First-principles data

## tellurium dibromide (TeBr2) in P42/mnm, No. 136, on the lattice of TeI2
rev-vdW-DF2 results
calculated minimum direct band gap: 0.303 eV

## antiperovskite Ca3NSb
LDA results
calculated minimum direct band gap: 0.253 eV

## demicheleite-(Br) (bismuth sulfide bromide)
HSE06@PBE results
calculated minimum direct band gap: 2.756 eV
experiment: BiSBr (Pnma): smallest direct gap = 2.25 eV (nanostructure, optical absorption)

## open-framework silicon (Si24)
GW (G₀W₀@PBE) results
calculated minimum direct band gap: 1.106 eV
experiment: smallest direct gap = 1.39 eV (powder, optical absorption edge)